Computed values

CoNi2Cu3 (Pmmm) | EAM (force field) | cell volume per atom: 11.4 Å3/atom
GaAl5As6 (Pmm2, orthorhombic) | r²SCAN | cell volume per atom: 22.9 Å3/atom
Al4CO4 (Cmc21, orthorhombic) | MACE-MPA-0 (machine-learned potential) | cell volume per atom: 12.6 Å3/atom; vs measured: volume = 12.46 Å³/atom (diffraction)
Ca3La3Pb2 (R-3m, rhombohedral) | PBEsol | cell volume per atom: 31.3 Å3/atom
Co2FeSi (Fm-3m) | PBE | cell volume per atom: 11.1 Å3/atom
Pt3IrSi4 (Cm, monoclinic) | PBEsol | cell volume per atom: 14.6 Å3/atom
In6P3BiSb2 (Cm, monoclinic) | PBEsol | cell volume per atom: 30.3 Å3/atom
fluorite SrF2 | LDA | cell volume per atom: 15.2 Å3/atom; vs measured: volume = 15.54 Å³/atom (diffraction)
Li3PSe3S (Cm) | r²SCAN | cell volume per atom: 22.1 Å3/atom
GeSiN2O (P21) | r2SCAN+D3(BJ)-ATM | cell volume per atom: 12.7 Å3/atom
K (Im-3m) | optB88-vdW | cell volume per atom: 61.8 Å3/atom; vs measured: volume = 75.62 Å³/atom (diffraction)
TaAsP (C2/m, monoclinic) | PBE | cell volume per atom: 17.3 Å3/atom
KHg2 (Imma, orthorhombic) | PBEsol | cell volume per atom: 30.3 Å3/atom; vs measured: volume = 30.55 Å³/atom (diffraction)
CsCl-type LiAg (Pm-3m, cubic) | r2SCAN+D3(BJ) | cell volume per atom: 14.9 Å3/atom; vs measured: volume = 15.90 Å³/atom (diffraction)
beta-MoSi2 (P6222, hexagonal) | PET-OMAD-S (machine-learned potential) | cell volume per atom: 13.2 Å3/atom; vs measured: MoSi2 (I4/mmm): volume = 13.42 Å³/atom (diffraction)
ilmenite CdSnO3 (R-3) | PBEsol | cell volume per atom: 13.0 Å3/atom
Co2FeAl (Fm-3m, cubic) | SevenNet-0 (machine-learned potential) | cell volume per atom: 11.6 Å3/atom
rocksalt NaH | PET-OMat-S (machine-learned potential) | cell volume per atom: 14.1 Å3/atom; vs measured: volume = 14.53 Å³/atom (diffraction)
ScIn2Al3N6 (P31m, trigonal) | PBEsol | cell volume per atom: 12.7 Å3/atom
AlInO3 (R3c) | PBEsol+D3 | cell volume per atom: 10.2 Å3/atom
InAlS3 (R32, rhombohedral) | PBEsol | cell volume per atom: 19.5 Å3/atom
Si3Ge (Cc) | PBE | cell volume per atom: 19.2 Å3/atom
Ge2ZrTiO6 (I4mm, tetragonal) | PBEsol | cell volume per atom: 13.2 Å3/atom
RuPt2NiAl4 (Pmmm) | PBE | cell volume per atom: 13.7 Å3/atom
α-WB | PET-OMat-S (machine-learned potential) | cell volume per atom: 10.5 Å3/atom; vs measured: volume = 10.27 Å³/atom (diffraction)
C (Fmmm) | LDA (remark: doubtful: the pseudopotential, basis or grid may have caused an error) | cell volume per atom: 8.4 Å3/atom; vs measured: volume = 8.74 Å³/atom (diffraction)
HfGe3Si4O16 (P1, triclinic) | PBEsol | cell volume per atom: 16.5 Å3/atom
Li2Al2Si3GeO12 (P1, triclinic) | rigid-ion Morse (force field) | cell volume per atom: 10.0 Å3/atom
MgZnO2 (R3m, rhombohedral) | PBE | cell volume per atom: 12.3 Å3/atom
Zn4ZrSnSiGeN8 (P1) | r²SCAN | cell volume per atom: 12.2 Å3/atom
Zn5S3Se2 (C2) | PBEsol | cell volume per atom: 20.4 Å3/atom
alpha-ThSi2 | r²SCAN | cell volume per atom: 20.5 Å3/atom; vs measured: volume = 20.35 Å³/atom (diffraction)